Computed values

- titanium dioxide (space group P3121, No. 152): DFT-PBEsol static k value 8; vs experimental value: TiO2 (phase not stated): static permittivity 100 (typical value)
- Mo3ReS5Se3 (space group P3m1, No. 156), (0001) in-plane biaxial strain of -0.8%: PBE+D3(BJ) DOS near E_F (about ±0.4 eV) 0.250 states/eV per atom, spin polarization near the Fermi level 18.37 %, largest on-site spin moment 0.328 Bohr magnetons, strain energy 1.555 meV atom⁻¹, mean in-plane stress σ_∥ (positive = tensile) -1.681 GPa
- HgNiSi4 (space group P4/mmm, No. 123), at p = 6 GPa: DFT-PBE a 3.607 Å, c-axis length 7.464 Å, ρ_calc 6.354 g/cm3, avg. NN distance r_NN 2.431 Å
- HfSe8Sn3 (space group P-4m2, No. 115), at p = 4 GPa: PBE+D3(BJ) volume 24 Å³/atom
- GeS4Sb2, 2D sheet, using the GeSb2Se4 cell parameters: LDA (VWN) calculated band gap E_g 0.0 eV
- lanthanum copper oxytelluride (space group P4/nmm, No. 129): GW (G0W0 from PBE) calculated lowest direct bandgap 2.425 eV; vs experimental value: band gap 2.4 eV (powder, optical measurement)
- chalcopyrite copper indium diselenide, (110) in-plane biaxial strain of +1%: PET-OMAD-S (machine-learned potential) volume 24 Å³/atom; vs experimental value: unstrained CuInSe2 (I-42d): volume 24.24 Å³/atom (diffraction)
- AsBInP (space group Pmm2, No. 25): DFT-PBE frequency of the lowest Γ-point optical mode (negative values denote imaginary frequencies) 70.31 cm^-1